r2SCAN meta-GGA predicts that Li3AgI4 in I-42m has a unit-cell edge length a of 6.449 Å, a lattice parameter c of 12.89 Å, a calculated density of 3.943 g/cm³ and a mean nearest-neighbor separation of 2.780 Å.
r2SCAN+D3(BJ) predicts that Ga7AlS8 in P3m1 (+0.5% uniaxial strain along [11-20]) has a unit-cell edge length a of 3.577 Å, a lattice parameter c of 31.10 Å, a calculated density of 3.706 g/cm³, a mean nearest-neighbor separation of 2.323 Å, a shortest S nearest-neighbour distance of 2.306 Å and a maximum first-shell bond length around sulfur of 2.333 Å.
r2SCAN meta-GGA predicts that beryllium oxide in P6$_3$/m (P = 1.5 GPa) has a unit-cell edge length a of 6.378 Å, a lattice parameter c of 2.742 Å, a calculated density of 2.579 g/cm³, a mean nearest-neighbor separation of 1.572 Å, a shortest O nearest-neighbour distance of 1.572 Å and a maximum first-shell bond length around oxygen of 1.735 Å. As measured, BeO (P63mc) at ambient pressure has a density of 2.9 g/cm³ (discontinuous fibre).
r2SCAN meta-GGA predicts that ordered Sn$_{0.5}$Ge$_{0.5}$O$_2$ in I$\bar{4}$m2 ((001)-plane biaxial strain: -0.8%) has a unit-cell edge length a of 3.833 Å, a lattice parameter c of 9.771 Å, a calculated density of 5.908 g/cm³, a mean nearest-neighbor separation of 1.917 Å, a shortest Ge nearest-neighbour distance of 1.871 Å and a maximum first-shell bond length around germanium of 1.946 Å.
r2SCAN meta-GGA gives La2O2Te in I4/mmm (+1.5% uniaxial strain along [110]) a unit-cell edge length a of 4.152 Å, a lattice parameter c of 13.09 Å, a calculated density of 6.439 g/cm³, a mean nearest-neighbor separation of 2.628 Å, a shortest Te nearest-neighbour distance of 3.582 Å and a maximum first-shell bond length around tellurium of 4.454 Å. Measurements on unstrained La2O2Te (tetragonal, I4/mmm) find a = 4.12, c = 13.1 Å.
r2SCAN meta-GGA gives La₃CuSnSe₇ in P6₃ (+2.4% equibiaxial strain in (0001)) a unit-cell edge length a of 11.03 Å, a lattice parameter c of 6.212 Å, a calculated density of 5.845 g/cm³, a mean nearest-neighbor separation of 2.603 Å, a shortest Sn nearest-neighbour distance of 2.480 Å and a maximum first-shell bond length around tin of 2.547 Å. Experimentally, unstrained La3CuSnSe7 (hexagonal, P63) has a = 10.721, c = 6.277 Å and a density of 6.1208 g/cm³ (calculated from X-ray cell).
r2SCAN meta-GGA predicts that Mg3Al in Fmmm has a unit-cell edge length a of 6.182 Å, a b of 6.220 Å, a lattice parameter c of 8.610 Å, a calculated density of 2.004 g/cm³, a mean nearest-neighbor separation of 3.072 Å and a mean Mg–neighbor distance (12 nearest neighbors) of 3.082 Å.
r2SCAN meta-GGA predicts that HfZr2 in P6/mmm (-0.5% biaxial strain in the (0001) plane) has a unit-cell edge length a of 4.984 Å, a lattice parameter c of 3.133 Å, a calculated density of 8.894 g/cm³, a mean nearest-neighbor separation of 2.963 Å, a shortest Zr nearest-neighbour distance of 2.877 Å and a maximum first-shell bond length around zirconium of 3.276 Å.
r2SCAN meta-GGA gives YRh$_2$NiB (yttrium rhodium nickel boride) in P4/mmm a unit-cell edge length a of 4.180 Å, a lattice parameter c of 3.973 Å, a calculated density of 8.714 g/cm³, a mean nearest-neighbor separation of 2.207 Å, a shortest Y nearest-neighbour distance of 2.883 Å and a maximum first-shell bond length around yttrium of 2.955 Å.
r2SCAN meta-GGA predicts that BaTa2As2O11 in R-3m (+1.2% biaxial strain in the (11-20) plane) has a unit-cell edge length a of 5.496 Å, a lattice parameter c of 29.30 Å, a calculated density of 5.415 g/cm³, a mean nearest-neighbor separation of 1.824 Å, a maximum first-shell bond length around oxygen of 1.897 Å and a strain perpendicular to the (11$\bar{2}$0) plane of -0.701 %.
r2SCAN meta-GGA gives the Hf-V-Pt compound Hf$_2$V$_3$Pt in R$\bar{3}$m a unit-cell edge length a of 5.080 Å, a lattice parameter c of 13.09 Å, a calculated density of 12.00 g/cm³ and a mean nearest-neighbor separation of 2.703 Å.
r2SCAN meta-GGA predicts that Li7O2Cl3 in I4/mmm (at 3 GPa) has a unit-cell edge length a of 3.758 Å, a lattice parameter c of 20.05 Å, a calculated density of 2.192 g/cm³, a mean nearest-neighbor separation of 2.037 Å, a shortest O nearest-neighbour distance of 1.872 Å and a maximum first-shell bond length around oxygen of 1.903 Å.
r2SCAN meta-GGA predicts that Mo2GaC MAX phase in P63/mmc has a unit-cell edge length a of 3.055 Å, a lattice parameter c of 13.09 Å, a calculated density of 8.586 g/cm³, a mean nearest-neighbor separation of 2.273 Å, a shortest Ga nearest-neighbour distance of 2.748 Å and a maximum first-shell bond length around gallium of 3.055 Å. As measured, Mo2GaC (P63/mmc) has a = 3.01, c = 13.18 Å (MAX phase) and a density of 8.79 g/cm³ (theoretical density from lattice parameters).
r2SCAN meta-GGA predicts that ordered ZnS$_{0.25}$Te$_{0.75}$ in I$\bar{4}$2m has a unit-cell edge length a of 5.938 Å, a lattice parameter c of 11.83 Å, a calculated density of 5.387 g/cm³, a mean nearest-neighbor separation of 2.472 Å and a mean Zn–neighbor distance (4 nearest neighbors) of 2.573 Å.
r2SCAN meta-GGA gives Ni$_7$Ge (nickel germanide) in Fm$\bar{3}$m a unit-cell edge length a of 7.020 Å, a calculated density of 9.284 g/cm³ and a mean nearest-neighbor separation of 2.482 Å.
r2SCAN meta-GGA gives Au$_2$CuGa$_3$Sn$_3$Zr$_3$ in P$\bar{1}$ ((010)-plane biaxial strain: -2%) a unit-cell edge length a of 5.719 Å, a b of 6.149 Å, a lattice parameter c of 7.162 Å, a calculated density of 9.694 g/cm³, a mean nearest-neighbor separation of 2.836 Å and a shortest Au nearest-neighbour distance of 2.850 Å.
r2SCAN meta-GGA predicts that AlB$_4$N$_5$ in Imm2 has a unit-cell edge length a of 2.657 Å, a b of 13.40 Å, a lattice parameter c of 3.771 Å, a calculated density of 3.470 g/cm³, a mean nearest-neighbor separation of 1.593 Å and a shortest B nearest-neighbour distance of 1.545 Å.
r2SCAN meta-GGA gives the Sr-Cu compound SrCu in R$\bar{3}$m a unit-cell edge length a of 4.288 Å, a lattice parameter c of 23.47 Å, a calculated density of 4.030 g/cm³ and a mean nearest-neighbor separation of 2.830 Å.
r2SCAN meta-GGA gives the Sr-Pd-Ga compound SrPd$_2$Ga$_3$ in P6/mmm a unit-cell edge length a of 5.529 Å, a lattice parameter c of 4.219 Å, a calculated density of 7.577 g/cm³ and a mean nearest-neighbor separation of 2.736 Å.
HSE06 hybrid DFT predicts that MgHg$_2$Zn$_3$S$_6$ (magnesium mercury zinc sulfide) in P3m1 (P = 2 GPa) has a unit-cell edge length a of 3.930 Å, a lattice parameter c of 19.47 Å, a calculated density of 5.190 g/cm³, a mean nearest-neighbor separation of 2.379 Å, a shortest S nearest-neighbour distance of 2.324 Å and a maximum first-shell bond length around sulfur of 2.507 Å.
r2SCAN meta-GGA predicts that the Ba-Pt compound BaPt in P6$_3$/mmc has a unit-cell edge length a of 5.089 Å, a lattice parameter c of 5.442 Å, a calculated density of 9.043 g/cm³ and a mean nearest-neighbor separation of 2.980 Å. When it is measured, a = 5.057, c = 5.42 Å (293 K, diffraction).
r2SCAN meta-GGA gives the Rh-Au-Cu compound RhAuCu$_4$ in F$\bar{4}$3m a unit-cell edge length a of 6.743 Å, a calculated density of 12.00 g/cm³ and a mean nearest-neighbor separation of 2.517 Å.
r2SCAN+rVV10 gives tin(II) bromide in C2/m a unit-cell edge length a of 13.16 Å, a b of 4.261 Å, a lattice parameter c of 10.02 Å, a calculated density of 4.941 g/cm³, a mean nearest-neighbor separation of 2.886 Å and a β (conventional cell) of 91.86 °. When SnBr2 (Pnma) is measured, the density is 4.923 g/cm³.
HSE06 hybrid DFT gives Cd$_2$S$_5$SeZn$_4$ in R3m a unit-cell edge length a of 3.969 Å, a lattice parameter c of 58.78 Å, a calculated density of 4.509 g/cm³ and a mean nearest-neighbor separation of 2.383 Å.
r2SCAN meta-GGA gives In2BNP2 in Cm a unit-cell edge length a of 11.85 Å, a b of 3.601 Å, a lattice parameter c of 5.295 Å, a calculated density of 5.119 g/cm³, a mean nearest-neighbor separation of 1.935 Å and a β (conventional cell) of 114.7 °.
r2SCAN meta-GGA gives In$_4$NSb$_3$ in Pmm2 a unit-cell edge length a of 4.334 Å, a b of 8.861 Å, a lattice parameter c of 6.057 Å, a calculated density of 5.986 g/cm³, a mean nearest-neighbor separation of 2.504 Å and a mean Sb–neighbor distance (4 nearest neighbors) of 2.820 Å.
r2SCAN meta-GGA gives ScInAl2N4 in R3m (+1% biaxial strain in the (0001) plane) a unit-cell edge length a of 3.091 Å, a lattice parameter c of 29.96 Å, a calculated density of 5.421 g/cm³, a mean nearest-neighbor separation of 2.150 Å, a shortest Sc nearest-neighbour distance of 2.204 Å and a maximum first-shell bond length around scandium of 2.219 Å.
r2SCAN meta-GGA gives the Mn-Co-Al compound MnCo$_2$Al in Fm$\bar{3}$m a unit-cell edge length a of 5.661 Å, a calculated density of 7.313 g/cm³, a mean nearest-neighbor separation of 2.451 Å, a shortest Al nearest-neighbour distance of 2.451 Å and a maximum first-shell bond length around aluminum of 2.451 Å. Experimentally, it has a = 5.756 Å.
HSE06 hybrid DFT predicts that lanthanum indate in P6$_3$/mmc has a unit-cell edge length a of 3.825 Å, a lattice parameter c of 12.32 Å, a calculated density of 6.421 g/cm³ and a mean nearest-neighbor separation of 2.169 Å.
r2SCAN meta-GGA gives GeNaSb in P6$_3$mc a unit-cell edge length a of 4.046 Å, a lattice parameter c of 11.79 Å, a calculated density of 4.319 g/cm³ and a mean nearest-neighbor separation of 2.853 Å.
r2SCAN meta-GGA gives MgBe2ZnSe4 in P-42m a unit-cell edge length a of 5.435 Å, a lattice parameter c of 5.599 Å, a calculated density of 4.253 g/cm³, a mean nearest-neighbor separation of 2.331 Å and a mean Se–neighbor distance (4 nearest neighbors) of 2.382 Å.
r2SCAN meta-GGA gives Al6PAs5 in P-4m2 (at 2 GPa) a unit-cell edge length a of 3.958 Å, a lattice parameter c of 16.78 Å, a calculated density of 3.584 g/cm³, a mean nearest-neighbor separation of 2.419 Å, a shortest As nearest-neighbour distance of 2.432 Å and a maximum first-shell bond length around arsenic of 2.433 Å.